Simulation summary

HSE06 predicts that hexagonal lanthanum bromide has an a of 8.080 Å and a c-axis lattice parameter of 4.492 Å. Experiment gives it a = 7.971, c = 4.522 Å.
RPBE gives monoclinic Pb3BiV3O12 [Cc] an a of 11.261 Å, a unit-cell parameter b of 15.966 Å, a c-axis lattice parameter of 9.711 Å and a β of 125.40 deg.
RPBE gives TaNi3 [P21/m] an a of 4.580 Å, a unit-cell parameter b of 5.166 Å, a c-axis lattice parameter of 8.718 Å and a β of 100.82 deg. Measurements on it find a = 4.532, b = 5.125, c = 8.632 Å (quoted cell, on the paper's own axes).
HSEsol gives orthorhombic CsTmCdTe3 [Cmcm] an a of 4.433 Å, a unit-cell parameter b of 16.854 Å and a c-axis lattice parameter of 11.590 Å. Measurements on it find a = 4.457, b = 16.824, c = 11.696 Å (293 K, diffraction, on the paper's own axes).